Computed values

r²SCAN gives Ce2MnIr4As3 in P-4m2 (remark: not the ground state; doubtful: the cell isn't fully relaxed) a ΔEf of -0.84 eV/atom. optB88-vdW gives Br1 F6 Na1 in R3̄m, no. 166 (remark: doubtful) a conduction-band effective mass of 2.50 m_e. r2SCAN+D3(BJ)-ATM predicts that Au1 Ba2 O6 Y1 in P4/mmm, no. 123 (P4/mmm order with 33% unlike pairs) has a near-Fermi-level density of states (DOS, window half-width ≈ 0.4 eV) of 0.739 states/eV per atom and an energy relative to the Fm3̄m ordering of 184.4 meV/atom. MVS predicts that Cr3 Fe1 in Cmcm, no. 63 (-2.4% biaxial strain in the (001) plane, other dimensions held) (remark: doubtful) has a calculated energy gap of 0.00 eV. optPBE-vdW predicts that Au1 Sb1 Sn1 in P4/nmm, no. 129 (remark: doubtful) has a near-Fermi-level density of states (DOS, window half-width ≈ 0.4 eV) of 0.379 states/eV per atom and an energy relative to the F4̄3m ordering of 12.53 meV/atom. r²SCAN gives Co1 O6 Sr3 Zn1 in R3̄c, no. 167 (no spin) a volume per atom of 12.8 Å3/atom. Measurements on Co1 O6 Sr3 Zn1 (R-3c) find a volume of 13.04 Å³/atom (295 K, diffraction). rigid-ion Morse (force field) gives ilmenite-type ZnGeO3 in R-3 (-2.25% biaxial strain in the (11-20) plane) a volume per atom of 9.4 Å3/atom. EV93 gives C10H8BrN3O2 in P21/m (+1% biaxial strain in the (001) plane) a calculated min. direct gap of 2.535 eV.